Calculated properties

## CaGaO (P4/nmm)
SevenNet-l3i5 (machine-learned potential) results
elastic stiffness coefficient c44: 23.40 GPa
Voigt-Reuss-Hill Poisson ratio ν_VRH: 0.335
polycrystalline longitudinal sound velocity: 5.234 km/s
shear sound speed (polycrystalline): 2.605 km/s
elastic Debye temperature θD: 344.1 K

## rock-salt TiN (Fm-3m), -3.6% uniaxial strain along [110]
MEAM (force field) results
elastic strain energy: 20.64 meV atom⁻¹
uniaxial stress σ (positive in tension): -19.71 GPa

## PtCoO2 delafossite
PBEsol results
remark: doubtful
bulk resistivity at room temperature: 3.8 μΩ·cm
experimental value: resistivity = 2.1 μΩ cm (delafossite, single crystal, in the basal plane, 295 K, four-probe a.c. transport)

## Ni3CdN (Pm-3m)
PBE+rVV10L results
volume per atom: 11.4 Å3/atom
experimental value: volume = 11.40 Å³/atom (diffraction)

## TiMoN (P3m1)
PBEsol results
elastic stiffness coefficient c13: 158.6 GPa
elastic stiffness coefficient c33: 445.3 GPa
elastic stiffness coefficient c44: 105.4 GPa
free-carrier plasma energy averaged over all directions: 4.900 eV
ωp (basal plane): 4.787 eV
Drude plasma energy ħω_p along the c axis: 5.119 eV

## Li3Sb (Fm-3m), -1.6% uniaxial strain along [110]
PBEsol results
theoretical density: 3.497 g/cm³
avg. NN distance rNN: 2.792 Å
shortest Sb nearest-neighbour distance: 2.792 Å
longest Sb bond length in the first coordination shell: 2.812 Å
mean strain normal to the load axis: 0.322 %
experimental value: unstrained Li3Sb (β, Fm-3m): density = 3.29 g/cm³

## hcp scandium
PBEsol results
phonon contribution to the basal-plane electrical resistivity at room temperature: 62.52 μΩ·cm
phonon-limited resistivity along the c axis at room temperature: 24.61 μΩ·cm
total EPC strength λ: 0.502
300 K electron mean free path: 2.281 nm
experimental value: resistivity = 64.2 μΩ cm (α, hcp (A3), in the basal plane, 298 K), resistivity = 26.9 μΩ cm (along c, 295 K, handbook value)

## δ-AuSn (P63/mmc), +0.8% (11-20) biaxial strain
PBE results
mean density of states in a window of roughly ±0.2 eV centred on EF: 0.331 states/eV per atom
mean Fermi velocity ⟨vF⟩: 11.41 10⁵ m/s
elastic strain energy: 0.870 meV atom⁻¹
average in-plane normal stress (+ tensile, − compressive): 0.665 GPa

## HfMoCN (P3m1)
PBEsol results
elastic stiffness coefficient c13: 119.6 GPa
elastic stiffness coefficient c33: 768.5 GPa
elastic stiffness coefficient c44: 151.4 GPa
free-carrier plasma energy averaged over all directions: 3.526 eV
ωp (basal plane): 4.228 eV
Drude plasma energy ħω_p along the c axis: 1.238 eV

## CsCl-type MgPd, +1% (001) biaxial strain
PET-OMAD-S (machine-learned potential) results
volume per atom: 15.5 Å3/atom
experimental value: unstrained MgPd (Pm-3m): volume = 15.78 Å³/atom (diffraction)

## NiSi2 (Fm-3m), at 2 GPa
PET-OMAD-S (machine-learned potential) results
remark: without LO-TO splitting
highest Γ-point phonon frequency: 324 1/cm

## ordered ZnS0.5Se0.5 (P3m1), (0001) plane strained biaxially by +1.6%, remaining dimensions unchanged
SevenNet-0 (machine-learned potential) results
elastic strain energy: 4.987 meV atom⁻¹
average in-plane normal stress (+ tensile, − compressive): 2.199 GPa

## YGaPb (F-43m)
LDA results
volume per atom: 25.4 Å3/atom

## HfPdSi (F-43m)
PBEsol results
volume per atom: 18.0 Å3/atom
experimental value: HfPdSi (Pnma): volume = 16.05 Å³/atom (diffraction)

## wurtzite ZnS (P63mc)
PBEsol results
volume per atom: 19.2 Å3/atom
experimental value: volume = 19.81 Å³/atom (diffraction)

## spinel dimagnesium silicate
r²SCAN results
theoretical band gap Eg: 5.97 eV
experimental value: Mg2SiO4 (forsterite, Pnma): optical gap = 7.5 eV (single crystal, onset of absorption, possibly excitonic, band gap may be higher, optical transmission)

## ordered Sc0.5Al0.5N (P-4m2)
PBEsol on HSE06 bands + SOC results
directionally averaged hole mobility at room temperature: 51.41 cm² V⁻¹ s⁻¹
mobility of holes parallel to the basal plane at room temperature: 29.79 cm² V⁻¹ s⁻¹
hole mobility parallel to c at room temperature: 94.63 cm² V⁻¹ s⁻¹

## YZnPb (F-43m)
LDA results
remark: without LO-TO splitting
highest Γ-point phonon frequency: 183 1/cm

## B1 zirconium(IV) carbide
PBE+SOC results
theoretical band gap Eg: 0.00 eV

## Nb3Sb (Pm-3n)
r²SCAN results
volume per atom: 18.4 Å3/atom
experimental value: volume = 18.24 Å³/atom (diffraction)

## ScYAl2N4 (R3m)
PBEsol results
enthalpy of formation: -1.52 eV/atom

## caesium silver bismuth bromide (Cs2AgBiBr6) (Fm-3m)
r²SCAN results
volume per atom: 36.5 Å3/atom

## bct Sn (I4/mmm)
PBE results
mean density of states in a window of roughly ±0.2 eV centred on EF: 0.548 states/eV per atom
mean Fermi velocity ⟨vF⟩: 14.90 10⁵ m/s
free-carrier plasma energy averaged over all directions: 10.97 eV
ωp (basal plane): 11.14 eV
Drude plasma energy ħω_p along the c axis: 10.61 eV
ρ × λ (directional average): 6.285 10⁻¹⁶ Ω m²

## ordered AlAs0.5Sb0.5 (P-4m2)
r²SCAN results
volume per atom: 26.1 Å3/atom